crystal, space group, case, functional, volume [Å³/atom], experiment
HgF, I4/mmm, -, r2SCAN+rVV10, 18, volume = 18.25 Å³/atom (diffraction)
rhombohedral Cs3Cl2, "R-3m, No. 166", -, optB86b-vdW, 53, -
trigonal PdMn2Ba6Te3O18, "P-3m1, No. 164", -, HSE, 14, -
Na3Au7Ga5, C2, no spin, r²SCAN, 20, -
rhombohedral MnSr4O5, "R-3m, No. 166", -, r²SCAN, 16, -
tetragonal LaTlS4, "P4/nbm, No. 125", -, r²SCAN, 26, -
Na3Mn2O2S2, C2, -, r²SCAN, 17, -
cubic Mg2KRbF6, "Fm-3m, No. 225", -, r²SCAN, 13, -
tetragonal Co2KS2, "I4/mmm, No. 139", -, GGA-PBE, 18, -
tetragonal Ag2KPS4, "I-42m, No. 121", -, HSE, 23, volume = 22.56 Å³/atom (diffraction)
alpha-BBO (BaB2O4), -, -, r²SCAN, 14, "volume = 14.01 Å³/atom (298 K, diffraction)"
orthorhombic V3NF5, "Pmn21, No. 31", -, r²SCAN, 12, -